Simulation summary

HfGe (space group Fm-3m), (001) surface, 5.4 Å film / WC (remark: doubtful) / electron work function: 4.50 eV
Nb4B2SnGe (11-20) surface (space group P-6m2), 4.9-Å-thick slab / r2SCAN+SOC / electron work function: 3.92 eV
1T-TaS2, nanosheet, 2-layer-thick film / rev-vdW-DF2 / electron work function: 5.30 eV [lab value: TaS2 (P-3m1): work function 5.2 eV]
Ta3Ag2, (110)-oriented slab, thickness ≈ 7 Å, Cu substituted for the outermost Ag / HSE12s / electron work function: 4.48 eV
ScAu2Si (space group Cmcm), (110) surface, 11.1 Å film / optPBE-vdW / electron work function: 4.93 eV
Pd2AuSi4 (space group R-3m), (11-20) surface, 9.7 Å film / rev-vdW-DF2 / electron work function: 4.72 eV
Ag2AsS3 (010) surface (space group Imm2), 11.4-Å-thick slab / hybrid DFT (HSE06) / electron work function: 5.81 eV
Zr5Ag (101) surface (space group P4/mmm), 9.2-Å-thick slab / v2-sregTM / electron work function: 3.50 eV
ZrPo (space group P63/mmc), (10-10) surface, 16.3 Å film / DFT (r2SCAN) / electron work function: 3.58 eV
Mg4Au3Cu (11-20) surface (space group R-3m), 11.4-Å-thick slab / hybrid DFT (HSE06) / electron work function: 4.01 eV
Mg3RhCu2, (110)-oriented slab, thickness ≈ 9 Å, In substituted for the outermost Mg / hybrid DFT (HSE06) / electron work function: 4.43 eV
Nb3In (110) surface (space group P4/mmm), 4.8-Å-thick slab / DFT (LDA) / electron work function: 4.49 eV
BaSr2Zn (space group P4mm), (110) surface, 5.7 Å film / DFT (r2SCAN) / electron work function: 2.58 eV
Pt4Pd5Zn4, (110) film, about 14 Å thick (on the ordered crystal's own axes), with Au for the outermost Pt / optB88-vdW / electron work function: 4.77 eV
Ca2Au6Sb (10-10) surface (space group P-3m1), 5.5-Å-thick slab / hybrid DFT (HSE06) / electron work function: 3.86 eV
Ni2AuSn4 (space group R-3m), (10-11) surface, 7.2 Å film / DFT (r2SCAN) / electron work function: 4.42 eV